First-principles data

Zr6NiTe2 in P-62m | GGA-PBE | volume: 21.3 Å³/atom
alpha-PbO in P4/nmm, -1.5% biaxial strain in the (001) plane | PBE+D3(BJ) | volume: 20.0 Å³/atom; vs expt.: unstrained PbO (P4/nmm): volume = 19.84 Å³/atom (diffraction)
rhombohedral NaFeO2 (sodium ferrite) in R-3m, +1.6% uniaxial deformation along [0001] | DFT-LDA | volume: 9.0 Å³/atom; vs expt.: unstrained NaFeO2 (Pna21): volume = 13.60 Å³/atom (diffraction)
tetrataenite (FeNi) | r²SCAN | volume: 11.2 Å³/atom; vs expt.: volume = 11.49 Å³/atom (diffraction)
Ba2ZrSnO6 in P4/mmm | rSCAN | volume: 14.4 Å³/atom
LaRu4P12 in Im-3, -1% uniaxial strain along [001] | PET-MAD-S 1.6 (machine-learned potential) | volume: 15.5 Å³/atom
Hf2ZrTiO8 in C222, -0.8% uniaxial strain along [001] | r²SCAN | volume: 13.3 Å³/atom
NaMo3Se3 in P63/m | GFN1-xTB (tight binding) | volume: 18.9 Å³/atom
orthorhombic Mn23La2Lu4 in Imm2 | GGA-PBE | volume: 14.9 Å³/atom
trigonal PbSiCSn in P3m1 | rev-vdW-DF2 | volume: 20.3 Å³/atom
cubic Se (elemental selenium) in Pm-3m | r2SCAN+rVV10 | volume: 22.0 Å³/atom; vs expt.: Se (P21/c): volume = 30.28 Å³/atom (diffraction)
Cd8SSeTe6 in Pmm2, +0.5% biaxial strain in the (100) plane | GGA-PBE | volume: 33.8 Å³/atom